DFT results

Within r2SCAN+rVV10, Rb4Al2S5 [Pna21, No. 33] is found to have a slope of E_g versus pressure of 165 meV/GPa, a calculated ∂E_g/∂(ln V) of -4.30 eV, a calculated change in the smallest direct energy gap per unit volumetric strain of -4.47 eV and a B of 26.1 GPa. Within r2SCAN+U, BiVO3F [P21/c, No. 14] is found to have a slope of E_g versus pressure of -47.0 meV/GPa, a calculated ∂E_g/∂(ln V) of 2.76 eV, a calculated change in the smallest direct energy gap per unit volumetric strain of 2.68 eV, a fractional change in magnetic moment per fractional change in volume of 0.23 and a B of 58.6 GPa. Cs2PdCl4 [P4/mmm, No. 123] was studied in r2SCAN+rVV10, where its slope of E_g versus pressure equals -34.1 meV/GPa, its calculated ∂E_g/∂(ln V) equals 0.44 eV, its calculated change in the smallest direct energy gap per unit volumetric strain equals 0.44 eV and its B equals 12.8 GPa. Within DFT (r2SCAN), ordered Cd0.8Zn0.2S [R3m, No. 160] is found to have a slope of E_g versus pressure of 33.9 meV/GPa, a calculated ∂E_g/∂(ln V) of -2.12 eV, a calculated change in the smallest direct energy gap per unit volumetric strain of -2.12 eV and a B of 62.6 GPa. Within r2SCAN+rVV10, CrB6H16 [P-1, No. 2] is found to have a slope of E_g versus pressure of -78.3 meV/GPa, a calculated ∂E_g/∂(ln V) of 0.87 eV, a calculated change in the smallest direct energy gap per unit volumetric strain of 0.88 eV, a fractional change in magnetic moment per fractional change in volume of 0.03 and a B of 11.1 GPa. Cu3Ga3SiSe8 [P-4, No. 81] was studied in DFT (r2SCAN), where its slope of E_g versus pressure equals 87.4 meV/GPa, its calculated ∂E_g/∂(ln V) equals -5.07 eV, its calculated change in the smallest direct energy gap per unit volumetric strain equals -5.07 eV and its B equals 57.9 GPa. Ca2V(PO4)(P2O7) [P21/c, No. 14] was studied in r2SCAN+U, where its slope of E_g versus pressure equals -0.1 meV/GPa, its calculated ∂E_g/∂(ln V) equals 0.00 eV, its calculated change in the smallest direct energy gap per unit volumetric strain equals 0.00 eV, its fractional change in magnetic moment per fractional change in volume equals 0.06 and its B equals 83.4 GPa. Within DFT (r2SCAN), BiScO4 [Cmmm, No. 65] is found to have a slope of E_g versus pressure of 35.3 meV/GPa, a calculated ∂E_g/∂(ln V) of -5.72 eV, a calculated change in the smallest direct energy gap per unit volumetric strain of -5.72 eV and a B of 162 GPa. Within DFT (r2SCAN), Ir2S3 [Pbcn] is found to have a slope of E_g versus pressure of 12.3 meV/GPa, a calculated ∂E_g/∂(ln V) of -2.34 eV, a calculated change in the smallest direct energy gap per unit volumetric strain of -2.98 eV and a B of 191 GPa. BaH2SiP4O14 [P-1, No. 2] was studied in DFT (r2SCAN), where its slope of E_g versus pressure equals 69.7 meV/GPa, its calculated ∂E_g/∂(ln V) equals -3.55 eV, its calculated change in the smallest direct energy gap per unit volumetric strain equals -3.55 eV and its B equals 51.0 GPa. Within DFT (r2SCAN), ZnP4 [P41212, No. 92] is found to have a slope of E_g versus pressure of -57.0 meV/GPa, a calculated ∂E_g/∂(ln V) of 4.04 eV, a calculated change in the smallest direct energy gap per unit volumetric strain of 2.26 eV and a B of 71.0 GPa. Within r2SCAN+rVV10, C11H11NO3 [P-1, No. 2] is found to have a slope of E_g versus pressure of -59.7 meV/GPa, a calculated ∂E_g/∂(ln V) of 0.75 eV, a calculated change in the smallest direct energy gap per unit volumetric strain of 0.92 eV and a B of 12.5 GPa. Within r2SCAN+rVV10, NbBrCl3 [C2/m, No. 12] is found to have a slope of E_g versus pressure of -43.1 meV/GPa, a calculated ∂E_g/∂(ln V) of 0.68 eV, a calculated change in the smallest direct energy gap per unit volumetric strain of 0.57 eV and a B of 15.7 GPa. SrNiC2 [Amm2, No. 38] was studied in DFT (r2SCAN), where its slope of E_g versus pressure equals 1.8 meV/GPa, its calculated ∂E_g/∂(ln V) equals -0.19 eV, its calculated change in the smallest direct energy gap per unit volumetric strain equals 0.63 eV and its B equals 103 GPa. Ag2Cu2O3 [I41/amd, No. 141] was studied in DFT (r2SCAN), where its slope of E_g versus pressure equals 5.7 meV/GPa, its calculated ∂E_g/∂(ln V) equals -0.67 eV, its calculated change in the smallest direct energy gap per unit volumetric strain equals -0.62 eV, its fractional change in magnetic moment per fractional change in volume equals 0.13 and its B equals 119 GPa. AgBSe2 [Pna21] was studied in DFT (r2SCAN), where its slope of E_g versus pressure equals 68.1 meV/GPa, its calculated ∂E_g/∂(ln V) equals -5.36 eV, its calculated change in the smallest direct energy gap per unit volumetric strain equals -5.36 eV and its B equals 78.7 GPa. Within DFT (r2SCAN), CuBr [P63/mmc, No. 194] is found to have a slope of E_g versus pressure of 27.2 meV/GPa, a calculated ∂E_g/∂(ln V) of -0.60 eV, a calculated change in the smallest direct energy gap per unit volumetric strain of -0.60 eV and a B of 21.9 GPa. As measured, CuBr (F-43m) has a bulk modulus of 36.6 GPa (powder, high-pressure neutron diffraction). Within DFT (r2SCAN), delta-Y2Si2O7 [Pnma, No. 62] is found to have a slope of E_g versus pressure of 36.5 meV/GPa, a calculated ∂E_g/∂(ln V) of -4.33 eV, a calculated change in the smallest direct energy gap per unit volumetric strain of -4.32 eV and a B of 119 GPa. Experimentally, Y2Si2O7 (γ, P21/c) has a bulk modulus of 112 GPa (ceramic). YCrO4 [I4122, No. 98] was studied in r2SCAN+U, where its slope of E_g versus pressure equals 1.8 meV/GPa, its calculated ∂E_g/∂(ln V) equals -0.24 eV, its calculated change in the smallest direct energy gap per unit volumetric strain equals 0.19 eV, its fractional change in magnetic moment per fractional change in volume equals 0.36 and its B equals 135 GPa. Experiment gives YCrO4 (zircon, I41/amd) a bulk modulus of 136 GPa (powder, 300 K, high-pressure XRD). Within r2SCAN+U, ganomalite (Ca5Pb9MnSi9O33) is found to have a slope of E_g versus pressure of -99.6 meV/GPa, a calculated ∂E_g/∂(ln V) of 4.59 eV, a calculated change in the smallest direct energy gap per unit volumetric strain of 4.69 eV, a fractional change in magnetic moment per fractional change in volume of 0.00 and a B of 46.0 GPa. MgGeWO6 [P-31c, No. 163] was studied in DFT (r2SCAN), where its slope of E_g versus pressure equals -1.3 meV/GPa, its calculated ∂E_g/∂(ln V) equals 0.17 eV, its calculated change in the smallest direct energy gap per unit volumetric strain equals 1.05 eV and its B equals 130 GPa. Mg2ZrSnO6 [R3] was studied in DFT (r2SCAN), where its slope of E_g versus pressure equals 37.0 meV/GPa, its calculated ∂E_g/∂(ln V) equals -6.27 eV, its calculated change in the smallest direct energy gap per unit volumetric strain equals -5.92 eV and its B equals 169 GPa. Within DFT (r2SCAN), Ba3Sc2F12 [P4/mbm, No. 127] is found to have a slope of E_g versus pressure of 12.2 meV/GPa, a calculated ∂E_g/∂(ln V) of -0.82 eV, a calculated change in the smallest direct energy gap per unit volumetric strain of -0.82 eV and a B of 67.3 GPa. Within DFT (r2SCAN), Ta2Pd3Se8 [Pbam, No. 55] is found to have a slope of E_g versus pressure of -98.3 meV/GPa, a calculated ∂E_g/∂(ln V) of 2.13 eV, a calculated change in the smallest direct energy gap per unit volumetric strain of 1.33 eV and a B of 21.7 GPa. WOBr4 [I4, No. 79] was studied in r2SCAN+rVV10, where its slope of E_g versus pressure equals -118 meV/GPa, its calculated ∂E_g/∂(ln V) equals 1.88 eV, its calculated change in the smallest direct energy gap per unit volumetric strain equals 1.88 eV and its B equals 16.0 GPa. CaBe2As2 [P-3m1, No. 164] was studied in DFT (r2SCAN), where its slope of E_g versus pressure equals -17.0 meV/GPa, its calculated ∂E_g/∂(ln V) equals 1.28 eV, its calculated change in the smallest direct energy gap per unit volumetric strain equals 0.90 eV and its B equals 75.3 GPa. Within DFT (r2SCAN), BiNbO4 [P-1] is found to have a slope of E_g versus pressure of -41.1 meV/GPa, a calculated ∂E_g/∂(ln V) of 3.52 eV, a calculated change in the smallest direct energy gap per unit volumetric strain of 3.43 eV and a B of 85.7 GPa. C8H4N8 [P21, No. 4] was studied in r2SCAN+rVV10, where its slope of E_g versus pressure equals -41.5 meV/GPa, its calculated ∂E_g/∂(ln V) equals 0.52 eV, its calculated change in the smallest direct energy gap per unit volumetric strain equals 0.44 eV and its B equals 12.6 GPa. Within r2SCAN+U, Mn2CrTaO6 [R3, No. 146] is found to have a slope of E_g versus pressure of 11.0 meV/GPa, a calculated ∂E_g/∂(ln V) of -2.17 eV, a calculated change in the smallest direct energy gap per unit volumetric strain of -2.17 eV, a fractional change in magnetic moment per fractional change in volume of 0.15 and a B of 197 GPa. K3TlCl6 [P21/c, No. 14] was studied in r2SCAN+rVV10, where its slope of E_g versus pressure equals 97.4 meV/GPa, its calculated ∂E_g/∂(ln V) equals -1.76 eV, its calculated change in the smallest direct energy gap per unit volumetric strain equals -1.60 eV and its B equals 18.1 GPa. Within DFT (r2SCAN), CoGeS [P21/c, No. 14] is found to have a slope of E_g versus pressure of 7.9 meV/GPa, a calculated ∂E_g/∂(ln V) of -1.09 eV and a B of 138 GPa. Within r2SCAN+rVV10, Mg2Cd3TeS4 [I-4m2] is found to have a slope of E_g versus pressure of 56.4 meV/GPa, a calculated ∂E_g/∂(ln V) of -3.17 eV, a calculated change in the smallest direct energy gap per unit volumetric strain of -2.94 eV and a B of 56.3 GPa.